RPA@r2SCAN predicts that Ag2HfWO6 [R3] has an E_form of -1.99 eV atom⁻¹. HSE06 gives In2Al4P3As3 [P3m1] (remark: doubtful: it includes the strain energy of another functional's geometry) an E_form of -0.54 eV atom⁻¹. PET-OMat-S (machine-learned potential) gives Sc₅Co₄Sn [P4/mmm] an E_form of -0.40 eV atom⁻¹. r²SCAN predicts that Ru₈Cu [I4/mmm] (remark: doubtful: it includes the strain energy of another functional's geometry) has an E_form of 0.15 eV atom⁻¹. PBEsol predicts that Co₆PtGe₄ [P3m1] has an E_form of -0.13 eV atom⁻¹. MACE-MPA-0 (machine-learned potential) gives In₄N₂PAs [Cm] an E_form of 0.05 eV atom⁻¹. PBEsol gives Al₆As₃Sb₂Bi [C2/m] an E_form of -0.08 eV atom⁻¹. TM predicts that Sc5Ga3 [P4/mmm] (remark: doubtful: it includes the strain energy of another functional's geometry) has an E_form of -0.50 eV atom⁻¹. Experimentally, Sc5Ga3 (P63/mcm) has a formation enthalpy of -475 kJ/mol (give or take 0.021, by high-temperature direct synthesis calorimetry). PBEsol predicts that Rb₂WBr₂I₄ [I4/mmm] has an E_form of -0.96 eV atom⁻¹. PBEsol predicts that ordered Ga₀.₂Sc₀.₈N [R-3m] has an E_form of -1.69 eV atom⁻¹. SevenNet-0 (machine-learned potential) gives HfSiC2 [R3m] an E_form of -0.19 eV atom⁻¹. rev-vdW-DF2 gives BiOF [P3m1] an E_form of -1.69 eV atom⁻¹. r2SCAN+rVV10 predicts that Pt₂NiCu₃ [C2/m] has an E_form of -0.12 eV atom⁻¹. SCAN gives In₅AlP₃Sb₃ [P3m1] (remark: doubtful: it includes the strain energy of another functional's geometry) an E_form of -0.24 eV atom⁻¹. HSE06 predicts that Ti₂FeNi₉ [P4/mmm] has an E_form of -0.33 eV atom⁻¹. r²SCAN gives OsNi₁₂Ga₃ [P4/mmm] an E_form of -0.17 eV atom⁻¹. PBEsol predicts that FeAlGe [P4₂/mmc] has an E_form of -0.22 eV atom⁻¹. PET-OMat-S (machine-learned potential) predicts that ZrTaSn₂Se₈ [P2/m] (remark: doubtful: it includes the strain energy of another functional's geometry) has an E_form of -0.66 eV atom⁻¹. HSE06 predicts that LaPtSn₂Si [I4mm] has an E_form of -0.78 eV atom⁻¹. MACE-MPA-0 (machine-learned potential) gives Mn₂PtIn [F-43m] an E_form of -0.10 eV atom⁻¹. PET-OMat-S+D3(BJ) (machine-learned potential) predicts that SbP₃Se₆ [P2₁/m] has an E_form of -0.04 eV atom⁻¹. PBEsol predicts that K₂Au₂TiSe₄ [C222] has an E_form of -0.85 eV atom⁻¹. r²SCAN predicts that GaB₄As₃P₂ [R3m] has an E_form of -0.13 eV atom⁻¹. r²SCAN gives Cs₃VTe₄ [I-43m] an E_form of -0.95 eV atom⁻¹. PBEsol predicts that Au₇Ag₂ [P-31m] has an E_form of -0.03 eV atom⁻¹. SCAN predicts that In₂B₂Sb₃As [P3m1] (remark: doubtful: it includes the strain energy of another functional's geometry) has an E_form of 0.30 eV atom⁻¹. PET-OMAD-S (machine-learned potential) predicts that GeSc₂S₄ [Cccm] has an E_form of -1.41 eV atom⁻¹. optB88-vdW predicts that BeK₂F₄ [I-42m] (remark: doubtful: it includes the strain energy of another functional's geometry) has an E_form of -3.17 eV atom⁻¹. PBEsol predicts that ordered Hf₀.₅Zr₀.₅Al₂ [F-43m] has an E_form of -0.50 eV atom⁻¹. rev-vdW-DF2 predicts that ZrTaSe₄ [C2/m] has an E_form of -1.06 eV atom⁻¹. r²SCAN gives Ti₃Cr₃C₄ [P3m1] (remark: doubtful) an E_form of -0.28 eV atom⁻¹. r²SCAN gives RuPt₄NiAl₄ [Amm2] an E_form of -0.64 eV atom⁻¹.